[DFT (PBE)] ordered In₀.₇₅Ga₀.₂₅Se in I422, No. 97, biaxial ε∥ = -1.2%, (110) plane: energy relative to the unstrained structure = 1.452 meV/atom, ⟨σ∥⟩ (tension positive) = -0.700 GPa
[r2SCAN+rVV10] FeSi-type RuSi in P2₁3, No. 198: calculated lowest direct band-gap energy E_dir = 0.402 eV; vs experiment: band gap = 0.26 eV (electrical transport)